DFT results

With SevenNet-0 (machine-learned potential), we obtain for NiSiV (C2/m, #12) (remark: doubtful: it relaxed to a cell whose proportions differ from the given one's by over 8%) a VRH shear modulus G of 44.92 GPa, a VRH Young's modulus of 123.0 GPa, a ν_VRH of 0.369, a longitudinal sound speed in the polycrystalline material of 5.885 km/s, a polycrystalline transverse sound velocity of 2.680 km/s and a θD^el of 390.8 K.
With r2SCAN meta-GGA, we obtain for β-HfMo2O8 (C2/c) a lattice parameter a of 11.45 angstrom, a c-axis length of 7.444 angstrom, a mass density of 5.827 g cm⁻³, an average nearest-neighbor distance of 1.826 angstrom, a β angle of the conventional unit cell of 122.3 degrees and a shortest Hf–neighbor distance in the first coordination shell of 2.111 angstrom. When it is measured, a = 11.414, b = 7.91, c = 7.439 Å (powder X-ray diffraction, on the paper's own axes).
Calculations on Ni3Sn (I4/mmm, #139) with DFT (PBEsol) yield a resistivity ρ at 300 K of 7.2 μΩ-cm. Experimentally, Ni3Sn (P63/mmc) has a resistivity of 6.5 μΩ cm (single crystal, 300 K, resistivity with current along c).
With BEEF-vdW, we obtain for Br6PbSrTl2 (R3, #146) an E_f of -1.49 eV per atom.
With HISS, we obtain for Ru3Rh (Pmm2) a computed Eg of 0.00 eV.
With r2SCAN meta-GGA, we obtain for K2Li4LaAcAs4 (C2/m) (+0.5% biaxial strain in the (001) plane) a strain energy Es of 0.278 meV/atom and a direction-averaged in-plane stress σip (positive for tension) of 0.348 GPa.
Calculations on SZr2 (P-3m1, #164) with DFT (PBEsol) yield a min. optical phonon freq. at Γ (imag. as negative) of 130.0 cm⁻¹.
Calculations on Ga5Al3Sb8 (P3m1) with DFT (PBEsol) yield a B0 of 53 GPa.
With r2SCAN meta-GGA, we obtain for MgO8P2Sn (C2/m, #12) a low-frequency dielectric constant of 7.9.
With WC, we obtain for MgTiRhIn (F-43m) a computed smallest direct gap of 1.154 eV.
With SCAN0, we obtain for CaGeTe2 (R-3m, #166) a computed Eg of 2.83 eV.
With DFT (PBEsol), we obtain for Au2SrTe2 (I4/mmm, #139) a mean density of states in a window of roughly ±0.2 eV centred on EF of 0.172 states/eV per atom, a VRH shear modulus G of 14.57 GPa, a VRH Young's modulus of 40.36 GPa, an elastic stiffness coefficient c11 of 89.58 GPa, an elastic stiffness coefficient c12 of 33.64 GPa and an elastic stiffness coefficient c13 of 46.41 GPa.